DFT results

We ran revTPSS on Yb2NaKSe4 in #187 (1/1 superlattice) and found that its effective mass of electrons is 0.51 m₀.

We ran DFT-PBEsol on InAgSe2 in #166 and found that its cell volume per atom is 21.7 Å³/atom. Measurements on InAgSe2 (I-42d) find a volume of 27.27 Å³/atom (diffraction).